First-principles data

We ran r²SCAN+D3(BJ) on Ti2ZrSnS8 (space group Cm) and found that its maximum zone-centre vibrational frequency of the computational cell is 379.6 cm-1.

When Ta2NbCN2 (space group Ama2) is calculated with r²SCAN+rVV10, the DOS near EF (about ±0.4 eV) is 0.224 states/eV per atom.

We ran r2SCAN on NiCu3Al2 (space group Cmmm) and found that its a is 3.818 Å, its length of lattice vector b is 11.15 Å, its lattice constant c is 3.409 Å, its crystal density is 6.941 g/cm³ and its ⟨dNN⟩ is 2.482 Å.

We ran HSE06 on Mg2Cd4TeSSe4 (space group C2/m) (-2.25% biaxial strain in the (001) plane) and found that its atomic volume is 22.0 Å³/atom.

When ZrAgGa5 (space group P4/mmm) is calculated with PET-OMat-S (machine-learned potential), the bulk modulus K is 76 GPa.

When In3SbTe2 (space group Immm) (at 0.5 GPa) is calculated with LDA, the minimum optical phonon frequency ω_min at the Γ point (imaginary modes negative) is 50.15 cm-1.

We ran HSE06 on Co3Ni (space group Pm-3m) (at 4.5 GPa) and found that its calculated band gap is 0.00 eV.

We ran PET-OMAD-S (machine-learned potential) on Mg2In3AlO8 (space group R-3m) and found that its atomic volume is 12.0 Å³/atom.

We ran LDA on CsLiZnSe2 (space group I-4m2) and found that its atomic volume is 23.8 Å³/atom.

When ScInSe2 (space group R3m) is calculated with HSE06, the crystal density is 5.141 g/cm³, the ⟨dNN⟩ is 2.852 Å, the a is 3.899 Å, the lattice constant c is 23.38 Å and the ⟨d⟩ from the Sc site to its 6 NNs is 2.719 Å.

When AuRhSe2 (space group R-3m) is calculated with vdW-DF-C09 (remark: doubtful: the gap is so narrow that the bands may be crossed or inverted), the calculated band gap is 0.05 eV.

We ran vdW-DF-C09 on VPd2Au (space group P4/mmm) and found that its formation energy per atom is -0.21 eV/atom.

When MgAgAl4 (space group C2/m) (+1.6% biaxial strain in the (001) plane) is calculated with r2SCAN, the a is 5.067 Å, the length of lattice vector b is 8.816 Å, the lattice constant c is 4.955 Å, the crystal density is 3.838 g/cm³, the ⟨dNN⟩ is 2.846 Å and the smallest first-neighbour distance of aluminum is 2.837 Å.

When TlSe-type InGaTe2 is calculated with r2SCAN, the atomic volume is 30.9 Å³/atom.

When ZrRu2Si (space group Fm-3m) is calculated with PBEsol, the atomic volume is 14.5 Å³/atom.

When Ag2GeS3 (space group Cmc2_1) is calculated with vdW-DF2, the formation energy per atom is -0.34 eV/atom. As measured, it has a formation enthalpy of -198 kJ/mol (298 K, EMF).

When NbRuIrCo (space group Pmmm) (+1.6% biaxial strain in the (001) plane) is calculated with PBEsol, the DOS near EF (about ±0.2 eV) is 0.824 states/eV per atom, the mean magnitude of the group velocity on the Fermi surface is 4.168 10⁵ m/s, the strain energy Es is 9.564 meV per atom and the average in-plane normal stress (+ tensile, − compressive) is 6.884 GPa.

When corundum-type Mn2O3 (space group R-3c) is calculated with LAK, the DOS near EF (about ±0.2 eV) is 0.343 states/eV per atom, the electron spin polarization in an energy window around EF is 100 % and the highest spin moment of any atom is 3.883 μ_B. In the lab, Mn2O3 (Pbca) shows an ordered moment of 4.2 μB (for Mn, 2 K, neutron powder diffraction).

We ran r2SCAN on CuPt-ordered GaAlAs2 (space group R3m) and found that its calculated lowest direct bandgap is 1.327 eV.

We ran r2SCAN on KHClI (space group Pm) (at 8 GPa) and found that its total (electronic + ionic) dielectric constant is 8.7.

We ran HSEsol on Rb2NaScCl6 (space group Fm-3m) (on the lattice of Rb2NaAlCl6) and found that its strong-absorption onset (α = 10 μm⁻¹) is 5.836 eV, its power reflection coefficient at 589 nm is 7.114 %, its index of refraction at 589 nm is 1.728, its imaginary part of the refractive index at 589 nm is 0.000, its index of refraction at 193 nm is 1.768 and its imaginary part of the refractive index at 193 nm is 0.798.

When SrMgSi4 (space group P6/mmm) is calculated with PBEsol, the DOS near EF (about ±0.2 eV) is 0.463 states/eV per atom, the isotropically averaged Drude plasma energy is 6.504 eV, the unscreened plasma energy in the basal plane is 7.308 eV, the Drude plasma frequency for light polarized along c is 4.485 eV, the bulk resistivity × MFP, directional mean is 10.27 10⁻¹⁶ Ω m² and the ρλ perpendicular to the c-axis is 8.400 10⁻¹⁶ Ω m².

We ran r²SCAN+D3(BJ) on Ga5N2Sb3 (space group R3m) and found that its atomic volume is 21.1 Å³/atom.

When Ca2HfSe4 (space group I4/mmm) is calculated with r²SCAN+SOC, the formation energy per atom is -1.68 eV/atom.